Computed values

1. NiGa2S4 (space group C2/m): DFT (LDA) computed E_gap 0.00 eV; vs observed: NiGa2S4 (trigonal layered, P-3m1): optical gap 1.5 eV (single crystal, reflectance with Kramers-Kronig analysis)
2. MgZnO2 (magnesium zinc oxide) (space group R-3m): DFT (PBE) atomic volume 9.9 Å³/atom
3. Ba3ZrTi2O9 (space group P4/mmm), +4.5% shear strain between [100] and [001]: DFT (PBEsol) (remark: doubtful) direction-averaged hole mass mh (harmonic mean) 1.252 m0
4. Nb3TaO8 (niobium tantalum oxide) (space group C222), applied [100]–[001] shear of +0.75%: DFT (PBE) mean density of states in a window of roughly ±0.4 eV centred on EF 0.197 states/eV per atom